According to SevenNet-l3i5 (machine-learned potential), Co3PdSiGe3 [Cm, No. 8] has a volume of 13.9 Å³ per atom.
According to DFT (PBEsol), Ag2Ni6Rh7Al [I-42m, No. 121] has a volume of 12.7 Å³ per atom.
At the r2SCAN+D3(BJ)-ATM+SOC level, sulfur [P3221, No. 154] shows a volume of 25.3 Å³ per atom. In experiments on S (Fddd), the volume is 25.78 Å³/atom (diffraction).
At the DFT (PBEsol) level, Ac4O4Br3Cl [I4mm, No. 107] shows a volume of 22.1 Å³ per atom.
At the hybrid DFT (HSE06) level, GaAlNiY [Cmc21, No. 36] shows a volume of 17.4 Å³ per atom.
According to MACE-MPA-0 (machine-learned potential), BaGeAs2 [I-42d] has a volume of 28.9 Å³ per atom.
At the r2SCAN+D3(BJ) level, AlGaS2Se [Cmc21, No. 36] shows a volume of 20.9 Å³ per atom.
At the r2SCAN+D3(BJ) level, W2S3Se [R3m, No. 160] shows a volume of 18.6 Å³ per atom.